Crystal; Space group; Functional; V/N [Å3/atom]; observed
hexagonal TaN; P6_3/mmc, No. 194; SevenNet-l3i5 (machine-learned potential); 10.9; volume 9.89 Å³/atom (diffraction)